Calculated properties

Rb3Li2GaMo4O16 (I-42d) by r2SCAN -> average volume per atom 16.0 A^3/atom [measured: volume = 16.09 Å³/atom (296 K, diffraction)]
YRhPd2B (P4/mmm) by r2SCAN -> average volume per atom 15.3 A^3/atom
Nb15Mo (Cmmm) by r2SCAN -> average volume per atom 17.8 A^3/atom
AmF10K4 (C2/m, monoclinic) by r2SCAN -> average volume per atom 17.4 A^3/atom
Ca3Ir2In3 (Pnma) by r2SCAN -> average volume per atom 24.6 A^3/atom
CrRh3 (P63/mmc, hexagonal) by r2SCAN -> average volume per atom 13.5 A^3/atom
C12H14Cl2N2OSZn (P-1, triclinic) by r²SCAN+rVV10 -> average volume per atom 10.7 A^3/atom
La3NiRh (C2/m, monoclinic) by r2SCAN -> average volume per atom 28.6 A^3/atom
Ba2InLaSe4 (P2/m, monoclinic) by r²SCAN+rVV10 -> average volume per atom 33.1 A^3/atom
Sc12GaAl3 (P4/mmm) by r2SCAN -> average volume per atom 21.7 A^3/atom
caesium thorate (C2/m, monoclinic) by r2SCAN -> average volume per atom 22.4 A^3/atom
ordered Sr0.5Ca0.5SnS2 (P2/m, monoclinic) by r²SCAN+rVV10 -> average volume per atom 25.1 A^3/atom